{"formula": "disilicon dinitride oxide (Si2N2O)", "sg": "Cmc21", "xc": "MACE-MPA-0+D3(BJ) (machine-learned potential)", "ΔEf [eV atom⁻¹]": -1.8, "experiment": "formation enthalpy = -888 kJ/mol (powder, 298.15 K, Knudsen-cell mass spectrometry)"}
{"formula": "HfTa3Se7O", "sg": "Pmm2", "xc": "DFT (LDA)", "remark": "doubtful: it includes the strain energy of another functional's geometry", "ΔEf [eV atom⁻¹]": -1.0}
{"formula": "CsRbSiBrI5", "sg": "Imm2", "xc": "PET-OMat-S+D3(BJ) (machine-learned potential)", "ΔEf [eV atom⁻¹]": -1.2}
{"formula": "InGa2AlSb4", "sg": "P3m1", "xc": "DFT (LDA)", "remark": "doubtful: it includes the strain energy of another functional's geometry", "ΔEf [eV atom⁻¹]": -0.1}
{"formula": "ordered Sn0.5Si0.5O2", "sg": "I-4", "xc": "DFT-PBEsol", "ΔEf [eV atom⁻¹]": -2.1}
{"formula": "TaW2ZrSe5S3", "sg": "Pm", "xc": "PBE+D3(BJ)", "ΔEf [eV atom⁻¹]": -0.8}
{"formula": "HfSiO4", "sg": "P2", "xc": "DFT-PBEsol", "ΔEf [eV atom⁻¹]": -3.0, "experiment": "HfSiO4 (I41/amd): formation enthalpy = -2050 kJ/mol (powder, 298 K, drop solution calorimetry)"}
{"formula": "TiTaO4", "sg": "Pmma", "xc": "DFT-PBE", "remark": "doubtful: it includes the strain energy of another functional's geometry", "ΔEf [eV atom⁻¹]": -2.8}
{"formula": "ordered PtSe1.5S0.5", "case": "free-standing 2D crystal", "xc": "SevenNet-l3i5 (machine-learned potential)", "ΔEf [eV atom⁻¹]": -0.4}
{"formula": "V3Bi2", "sg": "R-3m", "xc": "optB86b-vdW", "remark": "doubtful: it includes the strain energy of another functional's geometry", "ΔEf [eV atom⁻¹]": 0.1}
{"formula": "chalcopyrite-type zinc germanium diphosphide", "xc": "DFT (LDA)", "remark": "doubtful: it includes the strain energy of another functional's geometry", "ΔEf [eV atom⁻¹]": -0.2, "experiment": "formation enthalpy = -96.7 kJ/mol, or -0.251 eV/atom"}
{"formula": "cubic caesium lead chloride", "sg": "Pm-3m", "xc": "rSCAN", "remark": "doubtful: it includes the strain energy of another functional's geometry", "ΔEf [eV atom⁻¹]": -1.7}